- rock-salt CdO, +1% biaxial strain in the (110) plane: r2SCAN-L density of states within about 0.2 eV of the Fermi level 0.191 states/eV per atom, mean Fermi velocity 1.964 10⁵ m/s, energy relative to the unstrained cell 1.547 meV/atom, mean in-plane stress, positive in tension 1.983 GPa
- SiO2 (P6222): GW (G0W0@PBE) computed smallest direct gap 8.927 eV; vs experiment: SiO2 (P42/mnm): optical gap = 8.75 eV (single crystal, 290 K, optical absorption threshold)
- Au3In3Ni3Pd (P3m1, No. 156): r2SCAN meta-GGA energy of formation -0.2 eV/atom
- Ag3Au4Pd (I4/mmm, No. 139), -1.2% biaxial strain in the (001) plane: v2-sregTM density of states within about 0.2 eV of the Fermi level 0.310 states/eV per atom
- C6H4ClAs3 (P-1, No. 2): DFT-LDA (remark: doubtful: it includes the strain energy of another functional's geometry) energy of formation 0.4 eV/atom
- CSn5 (Fmmm, No. 69): SG4 density of states within about 0.4 eV of the Fermi level 0.322 states/eV per atom
- AlCuGaNi (F-43m, No. 216): HSE06 hybrid DFT volume 12 Å³/atom
- Ba3O24Sr5Ti8 (P4/mmm, No. 123): B3LYP computed band gap 3.5 eV
- In2TiCl6 (P-3m1): DD-RSH-CAM computed smallest direct gap 3.114 eV
- FeCo3 (Pm-3m): DFT-LDA net moment 1.7 μB/atom
- BaSe (P6_3/mmc, No. 194): HSE06 hybrid DFT volume 36 Å³/atom; vs experiment: BaSe (Fm-3m): volume = 35.94 Å³/atom (diffraction)
- Pt3Cu4 (R3m): HSE12s computed band gap 0.0 eV
- CsICl6 (R-3), -4.5% biaxial strain in the (0001) plane, other dimensions held: DD-RSH-CAM computed smallest direct gap 4.315 eV, median energy of the optical transitions 6.834 eV
- AgAlTe2 (Pna2_1, No. 33): TM hole mass (harmonic mean over directions) 0.359 m_e
- Cr3MnPt12 (Im-3m, No. 229): PBEsol+DMFT largest lasting moment of a d shell in the paramagnet 3.972 μB, largest instantaneous moment of a d shell 4.077 μB
- Hf5Te4 (I4/m, No. 87): MS1 density of states within about 0.2 eV of the Fermi level 0.538 states/eV per atom
- Sb2SeSr4 (I4/mmm, No. 139): DFT-LDA volume 36 Å³/atom
- B6CNa (Amm2, No. 38), +3% biaxial strain in the (001) plane: HSE06 hybrid DFT mean electron mass 0.35 m_e
- C5MoSi2Ta2 (P3m1, No. 156): DFT (PBEsol) volume 12 Å³/atom
- B2O4Pb (Cccm, No. 66): MACE-MPA-0 (machine-learned potential) energy of formation -2.2 eV/atom; vs experiment: B2O4Pb (phase not stated): formation enthalpy = -1556 kJ/mol (298 K)
- AuSn2Sr (Cmcm, No. 63): AM05 density of states within about 0.2 eV of the Fermi level 0.354 states/eV per atom
- Al2InN6Sc3 (Amm2, No. 38): SCAN computed band gap 1.1 eV
- Ba2CoNPt (P4/mmm, No. 123), at 4 GPa: HSE06 hybrid DFT volume 22 Å³/atom
- MnScSi (Pnma, No. 62): PET-OMat-S (machine-learned potential) lowest optical phonon at the zone centre (negative if imaginary) 140.2 cm⁻¹